PET-OMat-S (machine-learned potential) predicts that CoCu (P2/m) has a shear modulus (Hill average) of 66.60 GPa and a Young's modulus (Hill average) of 176.6 GPa.
As measured, Nb (Im-3m) has a shear modulus of 37.5 GPa (bcc, polycrystal, 298 K), a Young's modulus of 103.95 GPa (bcc, 293 K), a C11 of 246.5 GPa (bcc, single crystal, 300 K, adiabatic), a C12 of 135 GPa (single crystal, 300 K), a C44 of 28.7 GPa (bcc, single crystal, adiabatic) and a Poisson's ratio of 0.4 (polycrystal, 295 K). PET-MAD-S 1.6 (machine-learned potential) gives body-centered cubic Nb a shear modulus (Hill average) of 7.86 GPa, a Young's modulus (Hill average) of 23.01 GPa, an elastic constant C11 of 142.6 GPa, an elastic constant C12 of 88.74 GPa, an elastic constant C44 of 2.27 GPa and a Poisson's ratio (Hill average) of 0.464.